Simulation summary

With rev-vdW-DF2, we obtain for orthorhombic AlBN$_{2}$ (Amm2) a ΔH$_{f}$ of -0.92 eV per atom.
Calculations on tetragonal Cr$_{2}$F$_{12}$K$_{3}$Rb (P-4m2) with PBE+U yield a ΔH$_{f}$ of -2.97 eV per atom.
Calculations on rhombohedral Mn$_{6}$Se$_{5}$Te (R32) with DFT (PBE) yield a ΔH$_{f}$ of -0.41 eV per atom.
Experimentally, Ga2O3 (C2/m) has a formation enthalpy of -1089 kJ/mol (298 K, Kubaschewski thermochemical tables). Calculations on monoclinic Ga$_{2}$O$_{3}$ with MACE-MPA-0 (machine-learned potential) yield a ΔH$_{f}$ of -2.02 eV per atom.
Calculations on trigonal S$_{5}$Se$_{3}$Sn$_{4}$ (P3m1) with DFT (LDA) (remark: doubtful: it includes the strain energy of another functional's geometry) yield a ΔH$_{f}$ of -0.48 eV per atom.
Calculations on hexagonal GaInS$_{2}$ (P-6m2) with MACE-MPA-0+D3(BJ) (machine-learned potential) yield a ΔH$_{f}$ of -0.65 eV per atom.
Experiment gives AlP (F-43m) a formation enthalpy of -0.8525 eV/atom (298 K, relative to white phosphorus). Calculations on wurtzite AlP (P63mc) with MACE-MPA-0 (machine-learned potential) yield a ΔH$_{f}$ of -0.63 eV per atom.
With vdW-DF-cx, we obtain for tetragonal Fe$_{2}$NiRu$_{2}$ (I4mm) (remark: doubtful: it includes the strain energy of another functional's geometry) a ΔH$_{f}$ of 0.13 eV per atom.
Calculations on orthorhombic GeSiTiZr (Pmmm) with PW91 (remark: doubtful: it includes the strain energy of another functional's geometry) yield a ΔH$_{f}$ of -0.49 eV per atom.
With DFT (r2SCAN), we obtain for tetragonal NiPtSi$_{2}$ (P4mm) a ΔH$_{f}$ of -0.46 eV per atom.
Calculations on tetragonal Cd$_{2}$SSe (P4/mmm) with r2SCAN+rVV10 (remark: doubtful: it includes the strain energy of another functional's geometry) yield a ΔH$_{f}$ of -0.68 eV per atom.
With WC, we obtain for tetragonal Ba$_{2}$BiNbO$_{6}$ (P4/mmm) a ΔH$_{f}$ of -2.50 eV per atom.
With DFT (PBEsol), we obtain for tetragonal C$_{5}$PbSi$_{4}$ (I-4m2) a ΔH$_{f}$ of 0.18 eV per atom.
Calculations on monoclinic Al$_{2}$Ga$_{3}$N$_{6}$Y (Cm) with rev-vdW-DF2 yield a ΔH$_{f}$ of -1.03 eV per atom.
With r2SCAN+rVV10, we obtain for rhombohedral AlCoNi$_{2}$ (R-3m) (remark: doubtful: it includes the strain energy of another functional's geometry) a ΔH$_{f}$ of -0.10 eV per atom.
With DFT (PBEsol), we obtain for MgSnN2 (P3m1) a ΔH$_{f}$ of -0.34 eV per atom.
Calculations on tetragonal Ge$_{3}$LaRh (I4mm) with rSCAN (remark: doubtful: it includes the strain energy of another functional's geometry) yield a ΔH$_{f}$ of -0.79 eV per atom.
With revPBE, we obtain for rhombohedral AlAsInP (R3m) a ΔH$_{f}$ of -0.39 eV per atom.
Calculations on monoclinic Ag$_{3}$Ni$_{3}$Sn$_{2}$ (Pm) with PET-OMat-S (machine-learned potential) yield a ΔH$_{f}$ of 0.02 eV per atom.
Calculations on rhombohedral Cd$_{3}$Hg$_{3}$MgTe$_{7}$ (R3m) with RPBE (remark: doubtful: it includes the strain energy of another functional's geometry) yield a ΔH$_{f}$ of -0.40 eV per atom.
With DFT (r2SCAN), we obtain for orthorhombic Hg$_{3}$SeTe$_{2}$ (Imm2) a ΔH$_{f}$ of -0.20 eV per atom.
With PBE+D3(BJ), we obtain for monoclinic HfNbS$_{8}$TaZr (P2/m) a ΔH$_{f}$ of -1.38 eV per atom.
Calculations on monoclinic BiGe$_{2}$Sb$_{3}$Te$_{8}$ (Cm) with DFT (PBE) (remark: doubtful: it includes the strain energy of another functional's geometry) yield a ΔH$_{f}$ of 0.03 eV per atom.
With rev-vdW-DF2, we obtain for WMoSe3Te (P3m1) a ΔH$_{f}$ of -0.47 eV per atom.